DFT results

PET-OMAD-S (machine-learned potential) run on Pd3Pt5Ge4Si4 [Cm] finished: volume = 15.4 Å³/atom
MEAM (force field) run on L12 Ni3Mn [Pm-3m] finished: volume = 11.3 Å³/atom; vs measured: volume 11.60 Å³/atom (diffraction)
PET-OMat-S (machine-learned potential) run on CSi3 [P2/m] finished: volume = 15.2 Å³/atom
PBE+D3(BJ) run on zinc-blende InAs [F-43m] finished: volume = 28.4 Å³/atom; vs measured: volume 27.79 Å³/atom (diffraction)
MACE-MPA-0 (machine-learned potential) run on Cu2PdSn [P21/m] finished: volume = 15.1 Å³/atom
PET-OMAD-S (machine-learned potential) run on As3P [R-3m] finished: volume = 19.7 Å³/atom
MACE-MPA-0 (machine-learned potential) run on β-Zr finished: volume = 23.3 Å³/atom; vs measured: volume 23.72 Å³/atom (diffraction)
PET-OMAD-S (machine-learned potential) run on ordered Sn0.25Si0.25Ge0.5 [P3m1] finished: volume = 24.7 Å³/atom
DFT-LDA run on α-Sn finished: volume = 33.0 Å³/atom; vs measured: volume 34.19 Å³/atom (diffraction)
PBE+D3(BJ) run on InGa3SeS3 [P3m1] finished: volume = 23.5 Å³/atom
SevenNet-0+D3(BJ) (machine-learned potential) run on BiSbTe3 [Cm] finished: volume = 32.4 Å³/atom
PBE+D3(BJ) run on SnGeBi4Se8 [Cm] finished: volume = 27.3 Å³/atom
Stillinger-Weber (force field) run on ordered CdS0.5Se0.5 [Cm] finished: volume = 26.2 Å³/atom
SevenNet-l3i5+D3(BJ) (machine-learned potential) run on WSSe [Pm] finished: volume = 18.6 Å³/atom
DFT (PBEsol) run on Nb3WO8 [C2/m] finished: volume = 11.5 Å³/atom
PET-MAD-S 1.6 (machine-learned potential) run on ordered RuGe0.5Si0.5 [P2_1] finished: volume = 13.8 Å³/atom
MACE-MPA-0 (machine-learned potential) run on WC-type ZrS finished: volume = 17.7 Å³/atom; vs measured: ZrS (P4/nmm): volume 19.88 Å³/atom (diffraction)
DFT (PBE) run on Li2Sb2SeS3 [Pm] finished: volume = 22.8 Å³/atom
DFT (PBEsol) run on LaTaO4 [C2/c] finished: volume = 13.5 Å³/atom; vs measured: LaTaO4 (Cmc21): volume 13.61 Å³/atom (diffraction)
MACE-MPA-0 (machine-learned potential) run on NaLiNb2O6 [R3] finished: volume = 12.0 Å³/atom
r2SCAN meta-GGA run on Na4SSe [P4/mmm] finished: volume = 24.3 Å³/atom
SevenNet-l3i5 (machine-learned potential) run on Sr2TiSnO6 [I4/m] finished: volume = 13.0 Å³/atom
PBE+D3(BJ) run on CaAg [Cmcm] finished: volume = 26.0 Å³/atom; vs measured: volume 27.22 Å³/atom (diffraction)
PBE+D3(BJ) run on Sb2Se3 [Pnma] finished: volume = 26.4 Å³/atom; vs measured: volume 26.92 Å³/atom (diffraction)
DFT (PBE) run on PdPt3Ge4 [Pm] finished: volume = 16.8 Å³/atom
DFT (PBEsol) run on TaNbCP [P-6m2] finished: volume = 16.1 Å³/atom
rev-vdW-DF2 run on tetragonal TlSe [I4/mcm] finished: volume = 29.4 Å³/atom; vs measured: volume 28.02 Å³/atom (diffraction)
MACE-MPA-0 (machine-learned potential) run on PtPdGe2 [Pmn2_1] finished: volume = 16.6 Å³/atom
DFT (PBE) run on ordered CdSe0.25Te0.75 [Cm] finished: volume = 34.6 Å³/atom
PBE+D3(BJ) run on InGaSeTe [Cm] finished: volume = 30.4 Å³/atom
DFT-LDA run on MgGeSi2N4 [I-4] finished: volume = 11.2 Å³/atom
SevenNet-0+D3(BJ) (machine-learned potential) run on ScGa2AlO6 [R3] finished: volume = 10.0 Å³/atom